Simulation summary

* TiNb3NiCu3 [Pmm2]: DFT (r2SCAN) crystallographic density Dx 8.144 g/cm³, mean NN distance 2.591 angstrom, unit-cell parameter a 3.021 angstrom, unit-cell parameter b 6.703 angstrom, lattice constant c 5.799 angstrom, average nearest-neighbor distance around Ti (CN = 14) 2.893 angstrom
* trigonal AsBa2H2Mg2P [P31m, no. 157]: hybrid DFT (HSE06) crystallographic density Dx 4.127 g/cm³, mean NN distance 2.266 angstrom, unit-cell parameter a 7.708 angstrom, lattice constant c 10.12 angstrom, average nearest-neighbor distance around As (CN = 3) 2.632 angstrom, average nearest-neighbor distance around P (CN = 3) 2.567 angstrom
* MgCdPbHgSe4 [I-4]: DFT (PBEsol) crystallographic density Dx 5.914 g/cm³, mean NN distance 2.645 angstrom, unit-cell parameter a 6.242 angstrom, lattice constant c 12.40 angstrom, average nearest-neighbor distance around Cd (CN = 4) 2.633 angstrom, average nearest-neighbor distance around Pb (CN = 4) 2.910 angstrom
* RbAu3Se2 [P-3m1]: hybrid DFT (HSE06) crystallographic density Dx 7.209 g/cm³, lattice constant c 5.674 angstrom, average nearest-neighbor distance around Au (CN = 2) 2.453 angstrom [experimental value: c = 5.224 Å (single crystal, single-crystal diffraction)]